DFT results

LDA predicts that MoW3Se8 (P-6m2) (ε_[11-20] = +2%, uniaxial) (remark: doubtful) has a mean electron effective mass of 0.57 m_e.
PBE predicts that 2H-CuInO2 (P63/mmc) (+1.6% biaxial strain in the (11-20) plane) has a lattice constant a of 3.389 Å, a lattice constant c of 11.87 Å, a density of 6.015 g/cm³, a mean distance to the nearest neighbour of 1.959 Å, a shortest distance from O to its first shell of neighbours of 1.873 Å and a longest distance from O to its first shell of neighbours of 1.873 Å.
LDA gives Pb2SeTe (P4/mmm) a volume of 30.3 Å³/atom.
LDA predicts that Fe2PtNi (Cmmm) has a density of states within about 0.2 eV of the Fermi level of 0.704 states/eV per atom, a mean Fermi velocity of 3.818 10⁵ m/s, a spin polarisation near the Fermi level of -39.04 % and a largest spin moment on one atom of 2.670 μB.
HSE06 predicts that GaIn2Sc3N6 (R3) has a calculated smallest direct gap of 2.601 eV.
TPSS predicts that Ta3SbO10 (Pm) has a mean electron effective mass of 0.96 m_e.
MACE-MPA-0 (machine-learned potential) gives a free-standing 2D crystal of NiO8Cl2 (biaxial in-plane strain ε = +0.5%) an energy relative to the unstrained cell of 0.148 meV/atom and a mean in-plane stress, positive in tension of 0.258 N/m.
revPBE predicts that Li2TaOsO6 (R3) has a net magnetic moment of 0.25 μB/atom.
PBE gives InCuF4 (Cmmm) (shear strain of +3.6% between the [010] and [100] directions) (remark: doubtful) a density of states within about 0.2 eV of the Fermi level of 0.251 states/eV per atom and a spin polarisation near the Fermi level of -73.38 %.
PBEsol gives a free-standing 2D crystal of BiInSb4Se6Te3 (biaxial in-plane strain ε = +1.2%) a hole mass (harmonic mean over directions) of 0.566 m_e, an energy relative to the unstrained cell of 2.014 meV/atom and a mean in-plane stress, positive in tension of 0.935 N/m.
PBE gives Ga2PSb (R3m) (ε_biax = -1.2% in the (11-20) plane) a calculated band gap of 0.00 eV.
vdW-DF2 gives pyrite-type gold diantimonide a lowest optical phonon at the zone centre (negative if imaginary) of 40.51 cm⁻¹.
PBEsol predicts that shandite-type Sn2Ni3S2 ((11-20) plane strained biaxially by +3%, remaining dimensions unchanged) has a mean distance to the nearest neighbour of 2.331 Å, a shortest distance from S to its first shell of neighbours of 2.173 Å and a longest distance from S to its first shell of neighbours of 2.179 Å.
MACE-MPA-0 (machine-learned potential) predicts that RuBiO3 (R3m) has a shear modulus (Hill average) of 42.71 GPa, a Young's modulus (Hill average) of 114.3 GPa, an elastic constant C11 of 179.8 GPa, an elastic constant C12 of 97.84 GPa, an elastic constant C13 of 85.44 GPa and an elastic constant C33 of 163.1 GPa.
LDA predicts that luzonite-type GaIn3As4 (P-43m) (ε = -4.5% along [110], all other strain components zero) has a calculated band gap of 0.00 eV. Experiment gives unstrained In0.75Ga0.25As (alloy, F-43m) a band gap of 0.57 eV (12 K, band-to-band photoluminescence peak).
PBEsol gives GeSi7 (Pm) (shear strain of +1.5% between the [010] and [100] directions) (remark: without LO-TO splitting) a highest zone-center phonon frequency of 498 cm-1.